* LuAgTe2 [Cc]: r2SCAN+rVV10 formation energy per atom -0.93 eV/atom
* rock-salt zirconium monocarbide: r2SCAN, quasi-harmonic to first order average linear CTE at 300 K (r2SCAN) 5.8 ppm/°C, mean linear CTE (300–1000 K, r2SCAN) 6.9 ppm/°C, thermodynamic Gruneisen parameter γ_th at T = 300 K from the r2SCAN meta-GGA 1.65 [observed: linear thermal expansion coefficient 6.82 10⁻⁶/K]
* rhombohedral ScSbO3 [R-3]: r2SCAN+D4 formation energy per atom -2.63 eV/atom
* LiYSbAs [P4/nmm]: DFT-r2SCAN atomic volume 21.9 Å^3/atom
* CaIn2P2 [R-3m]: DFT-r2SCAN atomic volume 24.9 Å^3/atom [observed: CaIn2P2 (P63/mmc): volume 24.39 Å³/atom (90 K, diffraction)]
* CuSe2Cl [P21/c]: r2SCAN+D4 formation energy per atom -0.37 eV/atom
* hexagonal MgWP2 [P-6m2]: r2SCAN+rVV10 mass density 6.87 g/cc, crystal binding energy relative to isolated atoms 4.79 eV/atom, D(E_F) 0.089 per eV per atom
* orthorhombic SrNiGe2 [Cmcm]: r2SCAN+rVV10 highest Drude plasma frequency along any direction 5.44 eV, plasma frequency spread Δω_p (max − min) 2.21 eV